{"formula": "tetragonal GeS2", "sg": "I-42d", "xc": "r²SCAN+rVV10", "volume [Å³ per atom]": 23.3, "expt.": "volume = 22.88 Å³/atom (diffraction)"}
{"formula": "normal spinel Ga₂CoO₄", "xc": "r²SCAN+U, with HSE06's ε∞", "highest vibration at Γ, with the longitudinal shift [cm⁻¹]": 712}
{"formula": "Heusler PbMnRh₂", "xc": "r²SCAN", "shear modulus [GPa]": 51, "Young's modulus [GPa]": 139}
{"formula": "MgMnN2", "sg": "Pnma", "xc": "r²SCAN", "theoretical band gap [eV]": 0.21}
{"formula": "zinc-blende InP", "xc": "GW (G₀W₀@HSE06)", "theoretical band gap [eV]": 1.52, "expt.": "band gap = 1.35 eV (cubic (-43m))"}
{"formula": "Zn₃CdS₄", "sg": "#215", "xc": "HSE06", "magnetic moment [μB per atom]": 0.00}
{"formula": "ZnMn₂N", "sg": "#63", "case": "(111) surface", "xc": "r²SCAN", "surface energy [J/m²]": 1.18}
{"formula": "Ga₁₀NiLa₂", "sg": "#139", "xc": "r²SCAN", "bulk modulus [GPa]": 81}